First-principles data

We ran DFT-PBE on the Au2O3(010) surface (space group Fdd2, No. 43) (t_film = 12.8 Å) and found that its IP is 6.32 eV.
When HgMg2SeTe2 (space group Imm2, No. 44) is calculated with PET-MAD-S 1.6+D3(BJ) (machine-learned potential), the volume per atom is 31.4 Å^3/atom.
When a neutral vanadium-on-Ta antisite defect in trirutile O6Ta2V (supercell size: 36 atoms) is calculated with DFT-PBE, the total magnetic moment per cell is 12 μ_B and the largest local spin magnetic moment μ_spin is 2.143 μ_B.
We ran DFT-PBE on SSe7SiSn3 (space group P1, No. 1) and found that its formation energy referenced to the C2 phases of Sn4SSe7 and Si4SSe7 is -0.368 meV/atom.
We ran PBEsol+D3 on the (111) surface of Cu2O (space group Pn-3m) (7.4 Å film) and found that its IP is 5.02 eV. Experiment gives the (111) surface of Cu2O (Pn-3m) an ionisation energy of 5.78 eV ((111) face, 90 K, 6 eV laser photoemission).
When ScInSi2O7 (space group C2) is calculated with MACE-MPA-0 (machine-learned potential), the incompressibility is 150 GPa.
When Na2MgC2O6 (space group R-3) is calculated with DFT-r2SCAN, the cell parameter a is 4.923 Å and the cell parameter along the c axis is 16.17 Å. Experiment gives it a = 4.946, c = 16.422 Å (diffraction).
When a sheet of alpha-GeSe (space group Pnma) (2 layers) is calculated with DFT (LDA), the calculated bandgap energy is 0.92 eV. Measurements on GeSe (Pnma) find a band gap of 1.26 eV (nanostructure, 4 layers, diffuse reflectance).
When an As dopant on a Sn site (AsSn) (next to 2 Ge and 2 Sn) in GeSiSn2 (space group Pmm2, No. 25) (dopant: As, 12.5%) is calculated with DFT-r2SCAN, the density of states within about 0.4 eV of the Fermi energy is 0.156 states/eV per atom.
When a Nb dopant on a Ti site (NbTi) in O6Si2Ti (space group C2, No. 5) (1-in-4 replacement) is calculated with DFT-PBEsol, the substitution energy E_sub is 2.76 eV.
We ran DFT-PBEsol on WGeSi (space group Cm) and found that its density of states within about 0.4 eV of the Fermi energy is 0.194 states/eV per atom.
We ran DFT-PBEsol on Al4AsP3O16 (space group I-4) and found that its enthalpy of formation is -2.45 eV atom⁻¹.